Calculated properties

crystal, symmetry, theory, formation energy per atom [eV/atom], observed
KOs2O6, Fd-3m, r2SCANh, -1.2, -
rutile GeO2, -, DFT (LDA), -2.0, formation enthalpy -2.004 eV/atom (298.15 K)
Fe3Y, R-3m, DFT (LDA), 0.0, -
A-type Ce2O3, -, DFT-HSE06, -3.6, "formation enthalpy -429.31 kcal/mol, or -3.7233 eV/atom (hexagonal, 298.15 K, oxygen bomb calorimetry)"
CoLuC2, Amm2, DFT (LDA), -0.4, -
L21 InMnNi2, -, "PET-OMATPES (a learned potential that was trained on r2SCAN), at its own relaxed structure and not DFT's", -0.2, "formation enthalpy -97.99 kJ/mol (298 K, direct reaction calorimetry)"
B2 TiNi, Pm-3m, RPBE, -0.3, "formation enthalpy -67 kJ/mol, or -0.347 eV/atom (B2)"
wurtzite-stannite CdCu2GeS4, Pmn2_1, HSE06+D3, -0.5, -
half-Heusler TiPtSn, F-43m, "MACE-MPA-0 (a learned potential that was trained on PBE), at its own relaxed structure and not DFT's", -0.8, -
SmNaP2S6, P2_1/c, optB86b-vdW, -1.0, -
B1 AgCl, -, "BEEF-vdW, with its ensemble's spread", -0.6, formation enthalpy -127 kJ/mol (298.15 K)
rutile-type CoF2, -, optB88-vdW, -1.9, "formation enthalpy -671.5 kJ/mol (tetragonal, 298 K)"
rock-salt YbAs, -, "r2SCAN+rVV10, corrected for spin-orbit coupling", -1.5, formation enthalpy -61.8 kcal/mol (NaCl structure)
CsDyZnTe3, Cmcm, DFT-PBEsol, -1.1, -
In4Ba5Te4S7, Imm2, r2SCAN0, -1.7, -
YbTe, Fm-3m, r2SCAN-L, -1.7, -